| Crystal | Symmetry | Method | Mean atomic volume [Å3/atom] | measured |
|---|---|---|---|---|
| ScNbN2O | Cmmm | MACE-MPA-0+D3(BJ) (machine-learned potential) | 16 | - |
| HfTi3N2 | Amm2 | PET-OMAD-S (machine-learned potential) | 13 | - |
| TaNbW2Se6S2 | Pm | r2SCAN+D3(BJ) | 21 | - |
| A7 P | R-3m | r2SCAN+rVV10 | 16 | P (Cmce): volume = 19.03 Å³/atom (293 K, diffraction) |
| Zr2NbCN2 | Imm2 | r²SCAN | 12 | - |
| Cd2HgS2Se | Cm | Stillinger-Weber (force field) | 26 | - |
| Tc | Fm-3m | AM05 | 14 | Tc (P63/mmc): volume = 14.30 Å³/atom (diffraction) |
| Sr2CoH6 | Fm-3m | SevenNet-l3i5 (machine-learned potential) | 12 | - |